compound & symmetry & case & theory & remark & result & lab value \\
\hline
CsInI2 & R-3m & - & HSE06 & - & calculated min. direct gap 3.33 eV & - \\
Sc2Ni3Be & P63/mmc & - & r2SCAN & - & shear modulus 65 GPa; Young's modulus of elasticity 170 GPa & - \\
MgNiIr intermetallic & #95 & - & r2SCAN & - & line resistivity at 8 nm linewidth and 300 K (square cross-section, r2SCAN) 32.9 micro-ohm cm & - \\
Cd4Te2SeS & I-42m & - & r²SCAN+rVV10 & - & mass per unit volume 5.56 g/cc; ΔE vs. competing phases 26 meV atom⁻¹; crystal binding energy relative to isolated atoms 2.62 eV per atom & - \\
magnesium zinc sulfide (MgZnS2) & #115 & - & AMSET without the carriers' screening of phonons (r²SCAN's bands fitted to HSE06's, with spin-orbit coupling) & - & POP share of the total hole scattering rate at room temperature (pure crystal) 82 %; AMSET p-type PF_best/PF_worst at room temperature and the optimal doping for the best axis 1.1; AMSET best-axis power factor S²σ at optimal hole doping at room temperature 7.6 μW/(cm K²); hole conductivity σp from AMSET (10¹⁹ holes/cm³, 300 K) 15 S/cm; AMSET-calculated mobility at room temperature for a hole concentration of 10¹⁹ cm⁻³ 9 cm²/Vs & - \\
mercury tin arsenide (HgSnAs2) & #122 & - & HSE06+D3 & - & mass per unit volume 7.15 g/cc; ΔE vs. competing phases 28 meV atom⁻¹ & - \\
Cs2MnCl4 & I4/mmm & - & r²SCAN+U+rVV10 & - & shear modulus 8 GPa; Young's modulus of elasticity 22 GPa & - \\
InSbSe & #62 & (001) slab & r²SCAN+rVV10 & - & γ_surf 0.46 J/m2 & - \\
magnesium manganese oxide (MgMn4O8) & #2 & - & r²SCAN+U & - & shear modulus 62 GPa; Young's modulus of elasticity 157 GPa & - \\
Sc3Pd2In3 intermetallic & #189 & - & r2SCAN & - & bulk modulus K 93 GPa & - \\
hexagonal BiPO4 & #152 & - & r2SCAN & - & maximum phonon frequency ω_max at the Gamma point (no NAC) 1077 cm^-1; strongest IR line intensity at 770–1250 cm⁻¹ normalized to the sum over the entire spectrum 38 %; IR intensity of the strongest mode between 770 and 1250 cm⁻¹ 2301 km/mol per formula unit; volume-normalised total infrared band strength in the range 770–1250 cm⁻¹ 44.65 km/mol per Å³; position of the strongest infrared absorption line in the range 770 to 1250 cm⁻¹ 978 cm^-1 & BiPO4 (P21/c): highest zone-centre phonon = 1076 cm⁻¹ (FTIR of powder) \\
DyGa3 & R-3m & - & r2SCAN & 4f moments left out & magnetic moment 0.00 μB/atom & - \\